Benchmark for C8H10 (Pbca)

### Volume
| source | value | notes |
|---|---|---|
| PET-OMat-S+D3(BJ) (machine-learned potential) | 9.425 Å³/atom | calculated |
| LDA | 8.122 Å³/atom | calculated |
| expt. | 9.77 Å³/atom | 150 K, diffraction |